Computed values

HISS+SOC run on Cs2SnCl3I in I4mm finished: calculated band-gap energy = 2.2 eV
DFT-HSE06 run on MgScCuZn in F4̄3m, #216 finished: calculated band-gap energy = 0.0 eV
r²SCAN+SOC run on TiNb4AlC2 in P-6m2 finished: calculated band-gap energy = 0.0 eV
HISS run on La₆As₃P in Cm, #8 finished: calculated band-gap energy = 0.0 eV
BLYP run on ZnCd₃S₄ in P6₃mc, #186 finished: calculated band-gap energy = 1.3 eV
r²SCAN50 run on MgAu₂S₄ in I4₁/a, #88 finished: calculated band-gap energy = 3.5 eV
HSE12 run on PdPt₇Si₄ in I4̄2m, #121 finished: calculated band-gap energy = 0.0 eV
EV93 run on rubidium hexaiodotellurate (Rb₂TeI₆) in Fm3̄m, #225 finished: calculated band-gap energy = 1.6 eV; vs observed: Rb2TeI6 (P4/mnc): optical gap = 1.43 eV (optical)
evGW@r²SCAN run on gallium(II) sulfide (GaS) in R3̄m, #166, -1.5% [0001] uniaxial strain finished: calculated band-gap energy = 2.7 eV; vs observed: GaS (3-layer polytype, R-3m): band gap = 2.55 eV (film, room-temperature photoluminescence)
HISS+SOC run on ScZr₂N₃ in P3̄m1, #164 finished: calculated band-gap energy = 0.0 eV
r²SCAN+D3(BJ) run on Mg₃ZnSe₄ in R3̄m, #166 finished: calculated band-gap energy = 1.4 eV
DFT-HSE06 run on Hf₃C in Immm, #71 finished: calculated band-gap energy = 0.0 eV
HSE06+D3(BJ) run on In₃Ga₃SSe₅ in Cm, #8, under biaxial strain of +1% in the (001) plane finished: calculated band-gap energy = 1.5 eV
sX-LDA run on cubic cadmium telluride, [110]–[001] shear strain: +1.5% finished: calculated band-gap energy = 1.1 eV; vs observed: unstrained CdTe (F-43m): band gap = 1.45 eV (298 K)
DFT-HSE06 run on LiAgGa2S4 in I-42m, +1.2% biaxial strain in the (001) plane finished: calculated band-gap energy = 2.5 eV
DFT-PBEsol run on CaGeO3 perovskite in Pnma, +1% uniaxial strain along [001], other dimensions held finished: calculated band-gap energy = 2.3 eV
DFT-PBEsol run on NbW₂Si₆ in C222, #21 finished: calculated band-gap energy = 0.0 eV
DFT-r2SCAN run on Ge4Se3Te in Cmmm finished: calculated band-gap energy = 0.0 eV
DFT-PBEsol run on KInI₂ in R3m, #160 finished: calculated band-gap energy = 2.1 eV
HISS+SOC run on LuCuGe in P6₃mc, #186 finished: calculated band-gap energy = 0.0 eV
DFT (LDA) run on Mg₂NiZn₃ in R3̄m, #166 finished: calculated band-gap energy = 0.0 eV
DFT-HSE06 run on AgAuAl₂S₄ in I4̄, #82 finished: calculated band-gap energy = 2.5 eV
DFT-HSE06 run on Ga₇As₆Sb in R3m, #160 finished: calculated band-gap energy = 0.5 eV
DFT (LDA) run on Ca₂AlGaSb₂O₁₀ in C2, #5 finished: calculated band-gap energy = 2.8 eV